Computed values

- CSi$_{3}$ (#115), +0.75% shear strain between [100] and [001]: PET-MAD-S 1.6 (machine-learned potential) strain-induced change in total energy 0.328 meV atom⁻¹, τ 0.895 GPa
- Sn3PO4F3 (R3), -0.5% biaxial strain in the (0001) plane: DFT (PBE) (remark: doubtful) hole effective mass (harmonic mean over directions) 3.765 m_e
- LaCuGe (#194): DFT (PBEsol) cell volume per atom 21 Å^3/atom
- CoRh$_{4}$Al$_{5}$ (#83), at 20 GPa: PW91 calculated band-gap energy 0.0 eV
- GeCrTe3, sheet, +2.4% biaxial strain in its plane: hybrid DFT (HSE06) calculated band-gap energy 1.2 eV
- In$_{2}$GaAlS$_{6}$ (#187): DFT (PBEsol) G$_{Hill}$ 29.98 GPa, Young's modulus E in the Hill approximation 80.26 GPa, elastic stiffness constant C$_{11}$ 116.9 GPa, elastic stiffness constant C$_{12}$ 83.00 GPa, elastic stiffness constant C$_{13}$ 48.32 GPa
- BiSi2NbO8 (I-4m2), +1.5% uniaxial strain along [001]: DFT (PBE) conduction-band effective mass 1.44 m_e
- FeSe (F-43m): MS2 (remark: not the ground state) magnetization M 1.6 μ_B/atom
- stishovite (SiO$_{2}$): PET-OMat-S (machine-learned potential) elastic stiffness constant C$_{44}$ 228.8 GPa, Poisson's ratio ν$_{H}$ in the Hill approximation 0.204, polycrystalline longitudinal sound velocity 11.30 km/s, polycrystalline shear wave velocity 6.891 km/s, elastic Debye temperature θ$_{D}$ 1131 K [experimental value: C44 258 GPa (single crystal, Brillouin scattering), Poisson's ratio 0.217 (stishovite, 298 K, isotropic aggregate average from single-crystal elastic constants), longitudinal speed of sound 11.771 km/s (stishovite, single crystal, 298 K, Hill average from single-crystal constants, Brillouin scattering), transverse speed of sound 7.16 km/s (stishovite, 300 K), Debye temperature 1152 K (stishovite, 298 K)]
- Ga6AlP2As5 (Cm): PBEsol0 calculated lowest direct band-gap energy E$_{dir}$ 2.136 eV
- WMo$_{3}$N$_{2}$ (#8): DFT (r2SCAN) shortest bond length from Mo to its first coordination sphere 2.104 Å, maximum first-shell bond length around molybdenum 2.160 Å
- ScIn$_{3}$N$_{4}$ (#215): PBE+D2 optical anisotropy Δn (n$_{e}$ − n$_{o}$) 0.000
- FePtNi$_{6}$ (#63): DFT (r2SCAN) magnetization M 1.0 μ_B/atom
- FePtPd$_{6}$ (#63): DFT (PBE) magnetization M 0.7 μ_B/atom
- Sb$_{2}$Te$_{3}$ (#166), at 6 GPa: r²SCAN+rVV10 cell volume per atom 29 Å^3/atom [experimental value: Sb2Te3 (R-3m) at ambient pressure: volume 31.97 Å³/atom (302 K, diffraction)]
- TaWC$_{2}$ (#156): DFT (r2SCAN) calculated band-gap energy 0.0 eV